With DFT (PBEsol), we obtain for triclinic Zn4As3P5 in P1, #1 a calculated bandgap of 1.2 eV.
Calculations on orthorhombic CsKMgPb in Amm2, #38 with DFT (PBEsol) yield a transverse wave speed cT in a polycrystalline solid of 1.169 km s⁻¹ and an elastic-constant Debye temperature TD of 110.7 K.
With rVV10, we obtain for C2Cl4N3P in Cmcm (at 2 GPa) a calculated bandgap of 3.3 eV.
With DFT (r2SCAN), we obtain for orthorhombic CdZrF6 in Cmme, #67 a calculated density of 5.238 g/cm^3, a mean nearest-neighbour distance of 2.105 Å, a lattice parameter a of 7.533 Å, a lattice constant b of 10.44 Å, a c lattice constant of 5.122 Å and an average Cd-site bond length (6 nearest neighbors) of 2.291 Å.
Calculations on monoclinic C8H10Sb2 in P2_1/c, #14 with TASK (remark: doubtful: the gap is so narrow that the bands may be inverted) yield a directional harmonic mean hole mass ⟨1/mh*⟩⁻¹ of 0.776 m₀.
Experimentally, La2Zn17 (R-3m) has a = 9.132, c = 13.334 Å (diffraction). Calculations on rhombohedral La2Zn17 in R-3m, #166 with DFT (PBEsol) yield a calculated density of 7.627 g/cm^3, a mean nearest-neighbour distance of 2.621 Å, a lattice parameter a of 8.955 Å, a c lattice constant of 13.07 Å and a first-shell ⟨d⟩ at the Zn site of 2.696 Å.
Calculations on tetragonal AuCu8 in I4/mmm, #139 with hybrid DFT (HSE06) yield an enthalpy of formation of 0.0 eV/atom.
With DFT (PBEsol), we obtain for BeAs2 in C2/c a calculated bandgap of 0.3 eV.
Calculations on tetragonal SrCu2SiS4 in P-42_1m, #113 with DFT (PBEsol) yield a DOS near EF (about ±0.4 eV) of 0.516 states/eV per atom and a ΔE relative to the I-42m configuration of 296.5 meV per atom.
Calculations on hexagonal Fr2ZnCdAs2 in P-6m2, #187 (under biaxial strain of +0.5% in the (0001) plane) with DFT (r2SCAN) yield a strain-induced change in total energy of 0.518 meV per atom and an average in-plane stress (tensile positive) of 0.479 GPa.
Experimentally, unstrained BN (3-layer polytype, R3m) has an optical gap of 5.95 eV (8 K, micro-photoluminescence). Calculations on r-BN (under +4.5% shear between [1-100] and [11-20]) with DD-RSH-CAM yield a calculated bandgap of 6.4 eV.
Calculations on orthorhombic CS2 in Cmce, #64 with DFT (LDA) (remark: doubtful: it relaxed to a cell whose proportions differ from the given one's by over 8%) yield an average volume per atom of 22 Å³/atom.
With MS-PBEl, we obtain for tetragonal LaPtAuPb2 in P4/nmm, #129 a DOS near EF (about ±0.2 eV) of 0.424 states/eV per atom.
In the lab, unstrained InGaP2 (phase not stated) shows a band gap of 1.8 eV. Calculations on trigonal InGaP2 in P3m1, #156 (under biaxial strain of -0.75% in the (0001) plane) with GLLB-SC yield a calculated bandgap of 1.4 eV.
With DFT (LDA), we obtain for orthorhombic Ir3SiO8 in Immm, #71 (keeping the Ir3RuO8 lattice) a DOS near EF (about ±0.4 eV) of 0.429 states/eV per atom.
With DFT (PBEsol), we obtain for tetragonal HgCd4S5 in I-4, #82 a directional harmonic mean hole mass ⟨1/mh*⟩⁻¹ of 0.211 m₀.
Calculations on La2RhIn4Si2 in I4/mmm with DFT (r2SCAN) yield a DOS near EF (about ±0.2 eV) of 0.422 states/eV per atom, a G_VRH of 43.83 GPa, a Hill Young's modulus EH of 110.1 GPa, an elastic stiffness c11 of 128.6 GPa, an elastic stiffness c12 of 44.55 GPa and an elastic stiffness c13 of 44.13 GPa.
Calculations on delafossite CuMnO2 in R-3m, #166 with SevenNet-0 (machine-learned potential) yield a min. optical phonon freq. at Γ (imag. as negative) of -139.3 cm⁻¹.
Calculations on ilmenite-type CuVO3 in R-3, #148 (ε_[0001] = +3%, uniaxial) with MACE-MPA-0 (machine-learned potential) yield a strain-induced change in total energy of 4.867 meV per atom and a uniaxial stress (tension positive) of 4.758 GPa.
Calculations on rhombohedral Ag2Zn3Al3 in R32, #155 with DFT (PBEsol) yield a B0 of 97 GPa.
Calculations on trigonal Sc3As2Se in P-3m1, #164 (ε_[11-20] = +1.5%, uniaxial) with DFT (LDA) yield a reflectivity R(λ = 589 nm) of 37.83 %, a n(589 nm) of 3.374, an extinction coefficient at 589 nm of 1.605, a n(193 nm) of 1.843 and an extinction coefficient at 193 nm of 2.021.
Calculations on TiFePd2 in I4/mmm with SevenNet-l3i5 (machine-learned potential) yield a G_VRH of 46.48 GPa, a Hill Young's modulus EH of 129.7 GPa, an elastic stiffness c11 of 254.7 GPa, an elastic stiffness c12 of 213.4 GPa, an elastic stiffness c13 of 155.5 GPa and an elastic stiffness c33 of 293.4 GPa.
Calculations on tetragonal Au2AgSb in P4/mmm, #123 with DFT (PBEsol) yield an enthalpy of formation of 0.0 eV/atom.
With DFT (PBEsol), we obtain for ScVFe2C in P4/mmm an elastic stiffness c44 of 36.78 GPa, a ν_VRH of 0.349, a longitudinal wave speed cL in a polycrystal of 7.054 km s⁻¹, a transverse wave speed cT in a polycrystalline solid of 3.401 km s⁻¹ and an elastic-constant Debye temperature TD of 504.4 K.
Calculations on triclinic C3H5NTe2 in P-1, #2 (at p = 2 GPa) with HSE06+D3 yield a lattice parameter a of 5.522 Å, a lattice constant b of 6.893 Å, a c lattice constant of 8.044 Å, a calculated density of 3.545 g/cm^3, a mean nearest-neighbour distance of 1.275 Å and a shortest C–X distance (X in the first shell) of 1.086 Å.
Calculations on cubic CaSiO3 perovskite with WC yield an average electron effective mass of 0.49 m₀.
In experiments on unstrained As2Te3 (C2/m), the volume is 28.35 Å³/atom (300 K, diffraction). With HSE06+D3, we obtain for rhombohedral As2Te3 (ε_[0001] = +0.8%, uniaxial) an average volume per atom of 28 Å³/atom.
With r2SCAN+D3(BJ), we obtain for In2GaAlP4 in P3m1 an average volume per atom of 23 Å³/atom.
Calculations on rhombohedral La2SnBr2 in R-3m, #166 with HSE06+D3 yield a calculated minimum direct band gap of 0.839 eV.
With DFT (r2SCAN), we obtain for tetragonal Ca3HfZrO7 in I4mm, #107 an average volume per atom of 14 Å³/atom.
Calculations on cubic MoCr4Zn in F-43m, #216 with PET-OMat-S (machine-learned potential) (remark: without LO-TO splitting) yield a highest phonon wavenumber at q = 0 (without LO–TO splitting) of 387 cm⁻¹.
In experiments on C2H18CdN2O12S2 (P-1) at ambient pressure, the volume is 9.09 Å³/atom (293 K, diffraction). Calculations on C2H18CdN2O12S2 in P-1 (at 1 GPa) with r2SCAN+D3(BJ) yield an average volume per atom of 9 Å³/atom.